Simulation summary

formula & symmetry & case & functional & remark & ω_max(Γ) [cm-1] & observed \\
\hline
CSiO4 & F-43m & - & MACE-MPA-0 (machine-learned potential) & without LO-TO splitting & 1299 & - \\
GaAl2N3 & P-3m1 & +2.4% biaxial strain in the (10-10) plane & PBEsol & without LO-TO splitting & 730 & - \\
WSeTe & - & 2D sheet, +2.4% biaxial strain in its plane & r²SCAN & without LO-TO splitting & 274 & - \\
Heusler ZrCu2Al & Fm-3m & - & PET-OMat-S (machine-learned potential) & without LO-TO splitting & 252 & - \\
PbCaNb2O6 & P4/mmm & - & MACE-MPA-0 (machine-learned potential) & without LO-TO splitting & 604 & - \\
In2GaAl3N6 & P31m & - & MACE-MPA-0+D3(BJ) (machine-learned potential) & without LO-TO splitting & 728 & - \\
Ta2RuCN2 & Cm & - & MACE-MPA-0 (machine-learned potential) & without LO-TO splitting & 463 & - \\
TiO2 & P3221 & +1.6% biaxial strain in the (0001) plane, other dimensions held & PET-OMAD-S (machine-learned potential) & without LO-TO splitting & 935 & unstrained TiO2 (rutile, P42/mnm): highest zone-centre phonon 826 cm⁻¹ (Raman-active B2g mode) \\
Ge3Hf3N8 & Pm & - & PET-OMat-S (machine-learned potential) & without LO-TO splitting & 850 & - \\
B2 CoAl & Pm-3m & - & EAM (force field) & without LO-TO splitting & 293 & - \\
alpha-WO3 & P4/ncc & - & PBE & without LO-TO splitting & 1039 & - \\
Pb2ZrTiO6 & Pmm2 & - & SevenNet-l3i5 (machine-learned potential) & without LO-TO splitting & 716 & - \\
P & - & 2D sheet, +0.8% uniaxial strain along a shortest lattice vector & PET-OMat-S (machine-learned potential) & without LO-TO splitting & 456 & - \\
rock-salt InN & - & +1.5% uniaxial strain along [001], other dimensions held & MACE-MPA-0 (machine-learned potential) & without LO-TO splitting & 213 & InN (F-43m): highest zone-centre phonon 457 cm⁻¹ (film, Raman scattering) \\
PtS & P42/mmc & +1% biaxial strain in the (001) plane & PBEsol & without LO-TO splitting & 473 & - \\
ScGa2Al3N6 & Cm & - & PET-OMat-S (machine-learned potential) & without LO-TO splitting & 760 & - \\